Simulation summary

Task: estimate the PET-OMat-S (machine-learned potential) result for Zn₂BaGe₂ in I4/mmm, #139.
Answer: cell volume per atom 22.4 Å3/atom

Task: estimate the DFT (PBEsol) result for PtCoSi₄ in P4/mmm, #123 (at 6 GPa).
Answer: cell volume per atom 13.6 Å3/atom

Q: What does DFT-LDA give for Ga2Al2NSb3 in Cm?
A: The cell volume per atom is 22.6 Å3/atom.

Q: What does DFT-LDA give for NiCuYB₂C in I-4m2, #119?
A: The cell volume per atom is 10.6 Å3/atom.

Q: What does DFT (PBEsol) give for Ga₄NP₂Sb in P3m1, #156 (+2% [1-100] uniaxial strain)?
A: The cell volume per atom is 19.8 Å3/atom.

Q: What does HSEsol give for Sn₃InMo₂ in Fmm2, #42?
A: The cell volume per atom is 20.1 Å3/atom.

Task: estimate the HSE06 hybrid DFT result for rhombohedral FeBiO₃ in R3c, #161 ((0001)-plane biaxial strain: -1%).
Answer: cell volume per atom 12.4 Å3/atom
Experimentally, unstrained FeBiO3 (R3c) has a volume of 12.48 Å³/atom (diffraction).

Q: What does r²SCAN+D4 give for MgBaOPo in P6₃mc, #186?
A: The cell volume per atom is 28.3 Å3/atom.

Task: estimate the LAK result for HfPd2In in Fm-3m.
Answer: cell volume per atom 18.5 Å3/atom

Q: What does HSE06 hybrid DFT give for Al₂In₂SrBa in P4mm, #99?
A: The cell volume per atom is 30.2 Å3/atom.

Task: estimate the r²SCAN+D3(BJ) result for GaCl in Cmcm (+0.8% uniaxial strain along [001]) (remark: doubtful: it relaxed to a cell whose proportions differ from the given one's by over 8%).
Answer: cell volume per atom 25.3 Å3/atom

Task: estimate the BEEF-vdW result for ordered Ga₀.₇₅Al₀.₂₅P in P-4m2, #115 ((001)-plane biaxial strain: +0.75%).
Answer: cell volume per atom 21.1 Å3/atom